{"compound": "strontium metasilicate (SrSiO3)", "space_group": "P2_12_12_1, #19", "method": "r²SCAN", "hole effective mass along a [m0]": 5.1, "hole effective mass along [010] [m0]": 5.9, "hole eff. mass (c direction) [m0]": 12}
{"compound": "magnesium manganite (MgMn2O4)", "space_group": "I4_1/a, #88", "method": "r²SCAN+U", "bulk modulus B [GPa]": 161, "experiment": "MgMn2O4 (tetragonal spinel, I41/amd): bulk modulus = 155.1 GPa (high-pressure synchrotron powder XRD)"}
{"compound": "Li3PaPu3S8", "space_group": "R-3m", "method": "r²SCAN shifted to the HSE06 gap", "theoretical E_onset − Eg [eV]": 0.00, "optical absorption edge at 10 μm⁻¹ (direct transitions only) [eV]": 1.18, "α_dir(589 nm) [per μm]": 8.1, "theoretical maximum power conversion efficiency of a 0.5 μm thick solar cell from direct absorption [%]": 32.6}
{"compound": "Fe4(PO4)3", "space_group": "Cc, #9", "method": "r²SCAN+U", "elastic stiffness C44 [GPa]": 32.6, "elastic stiffness C55 [GPa]": 53.5, "elastic stiffness C66 [GPa]": 48.7, "elastic stiffness C15 [GPa]": 9.6, "elastic stiffness C25 [GPa]": 5.9, "elastic stiffness C35 [GPa]": -15.8}
{"compound": "Nb4MoSi3", "space_group": "I4/mcm, #140", "method": "r²SCAN", "Re εr at 633 nm wavelength": 0.63, "imaginary part of the dielectric function at 633 nm": 25}
{"compound": "MnGeTe4", "space_group": "P2/m", "method": "r²SCAN+rVV10", "saturation magnetization [T]": 0.20, "spin polarization ratio at the Fermi level [%]": 30}
{"compound": "Sc4Mg5Ag", "space_group": "P4/mmm, #123", "method": "r²SCAN", "d ln M/d ln V": 1.38, "bulk modulus (K) [GPa]": 53.3}
{"compound": "KMgAuSe2", "space_group": "Cmme, #67", "method": "r²SCAN+rVV10", "absolute value of eQV_zz/h at the magnesium nucleus [MHz]": 6.73, "highest-frequency Mg NQR line [MHz]": 2.00, "Vzz(Se) [×10²¹ V/m²]": 18.2, "selenium electric field gradient (EFG) asymmetry parameter": 0.35}
{"compound": "Cu2Au8Ge", "space_group": "Immm", "method": "r²SCAN", "C_abs/V of a small sphere in water (400–700 nm) [μm²/μm³]": 21, "C_abs/V of a small sphere in water (700–1350 nm) [μm²/μm³]": 3.1}
{"compound": "VRuIrPt", "space_group": "Pmmm, #47", "method": "r²SCAN", "Ir–Pt nearest-neighbor distance [Å]": 2.68, "V–Ru nearest-neighbor distance [Å]": 2.68}
{"compound": "NaVBr4", "space_group": "P-1, #2", "method": "r²SCAN+U+rVV10", "V–Br nearest-neighbor distance [Å]": 2.51, "Na–Br nearest-neighbor distance [Å]": 2.87}
{"compound": "Rh5In4Ga", "space_group": "P4/mmm", "method": "r²SCAN", "Rh 4d partial density of states at the Fermi level per eV per Rh atom": 0.38, "In 5s partial density of states at the Fermi level per eV per In atom": 0.020, "In 5p partial density of states at the Fermi level per eV per In atom": 0.15, "Ga 4s partial density of states at the Fermi level per eV per Ga atom": 0.024, "Ga 4p partial density of states at the Fermi level per eV per Ga atom": 0.13}
{"compound": "Na5PuO6", "space_group": "C2/m, #12", "method": "r²SCAN", "G [GPa]": 39.7, "Young's modulus E [GPa]": 97.7, "Poisson's coefficient ν": 0.23, "volumetric mass density [g/cm³]": 4.95, "bulk modulus (K) [GPa]": 59.9, "universal anisotropy": 0.21}
{"compound": "LiCo(PO4)F", "space_group": "P-1, #2", "method": "r²SCAN+U", "electron effective mass [m0]": 6.10}
{"compound": "TlLuS2", "space_group": "P63/mmc", "method": "r²SCAN+rVV10", "me* (DOS) [m0]": 0.67, "effective conduction band density of states (300 K) [cm^-3]": 1.4e+19, "spacing of the two lowest CBs [eV]": 0.50, "hole effective mass [m0]": 0.37, "valence band DOS mass [m0]": 0.43, "valence band effective density of states Nv at 300 K [cm^-3]": 7.1e+18}
{"compound": "Zr6IrN4", "space_group": "Cmcm, #63", "method": "r²SCAN", "L* (CIELAB colour)": 80, "a*": 0.00, "yellowness (b*)": 11, "CIELAB chroma C*": 11}